Calculations on monoclinic MgHg₂STe₂ (Cm, #8) (at 2 GPa) with DFT-HSE06 yield an average volume per atom of 30 Å3/atom. With DFT-r2SCAN, we obtain for orthorhombic silver aluminum ditelluride (Amm2, #38) an average volume per atom of 31 Å3/atom. As measured, AgAlTe2 (I-42d) has a volume of 29.31 Å³/atom (diffraction). With PET-OMat-S+D3(BJ) (machine-learned potential), we obtain for orthorhombic Ba₂SrCaS₄ (Imma, #74) an average volume per atom of 28 Å3/atom. Calculations on orthorhombic BaGa₄O₇ (Pmn2₁, #31) with SevenNet-l3i5 (machine-learned potential) yield an average volume per atom of 15 Å3/atom. With DFT-HSE06, we obtain for Zr6AlCrO2 (Amm2) an average volume per atom of 17 Å3/atom. With DFT-PBEsol, we obtain for Pb2FeNbO6 (Fm-3m) (remark: not the ground state) an average volume per atom of 13 Å3/atom. With DFT-PBEsol, we obtain for triclinic In₂AlGaS₄ (P1, #1) an average volume per atom of 23 Å3/atom. Calculations on monoclinic Ta₂Nb₇ (C2/m, #12) with PET-OMAD-S (machine-learned potential) yield an average volume per atom of 18 Å3/atom. With DFT-r2SCAN, we obtain for rhombohedral CdPbF₆ (R3̄, #148) an average volume per atom of 12 Å3/atom. With SevenNet-l3i5 (machine-learned potential), we obtain for antiperovskite Ca₃SnO (+0.75% biaxial strain in the (110) plane) an average volume per atom of 23 Å3/atom. In experiments on unstrained Ca3SnO (Pm-3m), the volume is 22.59 Å³/atom (diffraction). With DFT-PBEsol, we obtain for rhombohedral In₂Ga₃P₂Sb₃ (R3m, #160) an average volume per atom of 27 Å3/atom. With SevenNet-l3i5 (machine-learned potential), we obtain for orthorhombic ordered Mo₀.₅W₀.₅Ge₂ (F222, #22) an average volume per atom of 16 Å3/atom. Calculations on rhombohedral Mg₄RhCu₂Ag (R3̄m, #166) with DFT-PBEsol yield an average volume per atom of 16 Å3/atom. With DFT-HSE06, we obtain for monoclinic Rb₂AuCuTe₂ (C2/m, #12) an average volume per atom of 40 Å3/atom. Calculations on monoclinic Cu₂Al (C2/c, #15) with DFT-PBEsol yield an average volume per atom of 12 Å3/atom. With DFT-HSE06, we obtain for monoclinic Ru₇In₃ (C2/m, #12) an average volume per atom of 15 Å3/atom. With PET-OMat-S (machine-learned potential), we obtain for Al5PtNi2 (I4/mmm) an average volume per atom of 14 Å3/atom. Calculations on orthorhombic silyl chloride (Cmc2₁, #36) with PET-OMat-S+D3(BJ) (machine-learned potential) yield an average volume per atom of 16 Å3/atom. With DFT-r2SCAN, we obtain for tetragonal MgCu₂Ga (I4̄m2, #119) an average volume per atom of 14 Å3/atom. With SCAN+rVV10, we obtain for CuNb2Sb3 (P-4m2) an average volume per atom of 19 Å3/atom. Calculations on monoclinic C₂H₄N₄ (P2₁/c, #14) (at 0.5 GPa) with HSE06+D3(BJ) yield an average volume per atom of 10 Å3/atom. Experimentally, C2H4N4 (P21/c) at ambient pressure has a volume of 10.71 Å³/atom (200 K, diffraction). Calculations on tetragonal Ca₅Bi₂O₂ (P4/mmm, #123) (+3.6% biaxial strain in the (001) plane) with DFT-HSE06 yield an average volume per atom of 26 Å3/atom. Calculations on cubic TiMn₄Al (F4̄3m, #216) (-3% biaxial strain in the (111) plane) with vdW-DF-cx yield an average volume per atom of 12 Å3/atom. With rVV10, we obtain for trigonal Zr₂TiS₂Se₄ (P3m1, #156) (+1% biaxial strain in the (0001) plane) an average volume per atom of 24 Å3/atom. Calculations on orthorhombic CeAuOS (Cmme, #67) with DFT-PBEsol yield an average volume per atom of 18 Å3/atom. With MACE-MPA-0 (machine-learned potential), we obtain for hexagonal SrAgSn (P6̄m2, #187) an average volume per atom of 28 Å3/atom. Calculations on trigonal RbPtO₆I (P3̄1m, #162) with SevenNet-0 (machine-learned potential) yield an average volume per atom of 18 Å3/atom. Calculations on monoclinic Nb₂Ge₃ (C2/m, #12) with PET-OMat-S (machine-learned potential) yield an average volume per atom of 17 Å3/atom. With SevenNet-l3i5 (machine-learned potential), we obtain for Sc8Pt4Cu2ZnCd (P2/m) an average volume per atom of 18 Å3/atom. Calculations on monoclinic Ag₂Pd₃Sn (C2/m, #12) with DFT-PBEsol yield an average volume per atom of 16 Å3/atom. Calculations on orthorhombic UAu₂ (Cmmm, #65) (+2% biaxial strain in the (001) plane) with DFT (LDA) yield an average volume per atom of 19 Å3/atom. In the lab, unstrained UAu2 (P-3m1) shows a volume of 20.30 Å³/atom (diffraction). With DFT-HSE06, we obtain for orthorhombic Ti₆Co₅Ir (Immm, #71) (-1% uniaxial strain along [010]) an average volume per atom of 14 Å3/atom.